With HSE06, we obtain for Ga2Te5 (space group I4/m) (+2% uniaxial strain along [100]) a V/N of 33.2 Å^3/atom.
Calculations on NbW₃Ni₄Ge₄ (space group Pm, no. 6) (biaxial ε_∥ = +0.75%, (001) plane) with r2SCAN yield a V/N of 13.7 Å^3/atom.
With HSE06, we obtain for MgLuCu2 (space group Amm2) a V/N of 19.1 Å^3/atom.
With TM, we obtain for Ni₆BBi₂ (space group Fm-3m, no. 225) a V/N of 12.8 Å^3/atom.
Calculations on ZnNiO₂ (space group Pmmm, no. 47) with rigid-ion Morse (force field) yield a V/N of 9.1 Å^3/atom.
With HSE06, we obtain for Zr₂MnZn (space group P4/mmm, no. 123) (pressurized to 5 GPa) a V/N of 16.7 Å^3/atom.
Calculations on Ca₂AuGaSe₄ (space group I-42m, no. 121) with PBEsol yield a V/N of 29.0 Å^3/atom.
With PET-OMat-S (machine-learned potential), we obtain for Hf₃TaSiGe (space group C2, no. 5) a V/N of 18.4 Å^3/atom.
With rVV10, we obtain for C₄H₅N₃O₂ (space group P1, no. 1) (pressurized to 4.5 GPa) a V/N of 7.9 Å^3/atom. As measured, C4H5N3O2 (P1) at ambient pressure has a volume of 9.69 Å³/atom (105 K, diffraction).
With PBEsol, we obtain for YNbSe4 (space group I41/a) (at 6 GPa) a V/N of 22.8 Å^3/atom.
Calculations on Ta₈Co (space group I4/mmm, no. 139) (biaxial ε_∥ = -2%, (001) plane) with SevenNet-l3i5 (machine-learned potential) yield a V/N of 17.2 Å^3/atom.
With r2SCAN, we obtain for Ba₂LaTaO₆ (space group P2₁/c, no. 14) (biaxial ε_∥ = +2.4%, (010) plane) a V/N of 16.6 Å^3/atom.
Calculations on Mg₂ZnAl (space group P6₃/mmc, no. 194) with LDA yield a V/N of 18.1 Å^3/atom.
Calculations on Nb₂MoAl₁₂ (space group Cm, no. 8) with PBEsol yield a V/N of 16.5 Å^3/atom.
Calculations on FePt₂Ga (space group I4/mmm, no. 139) (+2% axial strain in the [001] direction) with PBEsol yield a V/N of 14.0 Å^3/atom.
Calculations on L12 AlCo₃ with EAM (force field) yield a V/N of 12.4 Å^3/atom.
Calculations on TaTiSi₄ (space group P2/c, no. 13) (biaxial ε_∥ = +0.75%, (100) plane) with PET-OMat-S (machine-learned potential) yield a V/N of 14.6 Å^3/atom.
With PBEsol, we obtain for SrAg2GeS2Se2 (space group P1) (P1 order with 56% unlike pairs) a V/N of 23.3 Å^3/atom.
Calculations on Rb₂BaSiSe₄ (space group I-42m, no. 121) with PBEsol yield a V/N of 35.5 Å^3/atom.
With PET-OMAD-S (machine-learned potential), we obtain for B2 ScAg a V/N of 19.3 Å^3/atom. Experiment gives ScAg (Pm-3m) a volume of 19.86 Å³/atom (diffraction).
With r2SCAN+D3(BJ), we obtain for VSn₂S₄Se₂ (space group P-3m1, no. 164) a V/N of 22.2 Å^3/atom.
Calculations on V₂InO₆ (space group C2/m, no. 12) with SevenNet-l3i5 (machine-learned potential) yield a V/N of 11.9 Å^3/atom.
Calculations on C₁₀H₆Tl₂F₄N₄ (space group C2/m, no. 12) (pressurized to 1 GPa) with HSE06+D3(BJ) yield a V/N of 11.8 Å^3/atom.
With PET-OMAD-S (machine-learned potential), we obtain for Ta₂Si₆C₇Ge (space group R3m, no. 160) a V/N of 12.3 Å^3/atom.